DFT results

CoNi (Pm-3m, cubic); HISS; net moment 1.3 μB/atom; vs experiment: CoNi (alloy, Fm-3m): saturation moment per atom 1.235 μB (magnetic induction)
Br4LiRu (I-4, tetragonal); PBEsol+SOC (remark: doubtful: a missing or small moment may come from starting with too little spin, or none); net moment 0.2 μB/atom
L12 Mn3Pt, uniaxial [110] strain of +1.2%; hybrid DFT (HSE06); net moment 3.3 μB/atom
WRuCoPt (Pmmm); r²SCAN+rVV10; net moment 0.3 μB/atom
CrCu4In (F-43m, cubic); DFT-PBEsol; net moment 0.6 μB/atom
AlCo3Ge2 (P6/mmm, hexagonal); hybrid DFT (HSE06); net moment 0.2 μB/atom
Er3InN (Pm-3m); hybrid DFT (HSE06); net moment 1.8 μB/atom
Ni4Pt (I4/m, tetragonal), uniaxial [110] strain of -1.5%; N12; net moment 0.5 μB/atom
Ca2MnO6Zr (Fm-3m, cubic), using the Sr2ZrMnO6 cell parameters; SCAN; net moment 0.3 μB/atom
CrWCl6 (R-3); DFT-PBEsol (remark: not the ground state); net moment 0.2 μB/atom
Cl3RbV (P6_3/mmc, hexagonal), using the CsVCl3 cell parameters; DFT-PBEsol; net moment 0.5 μB/atom
Fe2Ga3Mn (Cmmm, orthorhombic); DFT-PBEsol; net moment 0.0 μB/atom
CoPdNi2 (R3m), +1.2% biaxial strain in the (0001) plane; rMS-RPBEl; net moment 0.9 μB/atom
Co3InN (Pm-3m); hybrid DFT (HSE06); net moment 0.6 μB/atom
CrIr3 (Pm-3m, cubic), uniaxial [111] strain of +2%; SCAN; net moment 0.4 μB/atom
AuCMnSc2 (P4/mmm, tetragonal), under 2 GPa pressure; DFT-PBEsol (remark: not the ground state); net moment 0.0 μB/atom
TiMoCo6 (P4/mmm), on the lattice of TiMoRu6; DFT (LDA); net moment 0.5 μB/atom
Ag5Rh (P4/mmm, tetragonal); r²SCAN+rVV10; net moment 0.1 μB/atom
B2 CoHf (Pm-3m), on the lattice of CoIn; HISS; net moment 0.5 μB/atom
ZrTiZn4 (F-43m); BLYP; net moment 0.3 μB/atom
Co4Pd (Immm, orthorhombic); DFT-PBEsol; net moment 1.4 μB/atom
Br5ClCs2Pu (Cm, monoclinic); DFT (r2SCAN); net moment 0.4 μB/atom
Co2Fe3 (C2/m, monoclinic), (001) biaxial strain, ε = -2.4%; optB88-vdW; net moment 2.2 μB/atom
rhombohedral BiFeO3 (R3c, rhombohedral), uniaxial [0001] strain of -1.5%, laterally clamped; PBEsol+U; net moment 0.0 μB/atom; vs experiment: BiFeO3 (perovskite): saturation moment per atom 0.01 μB (in a saturating field, 5 K, weak ferromagnetism of canted antiferromagnet, epitaxial film, SQUID magnetometry)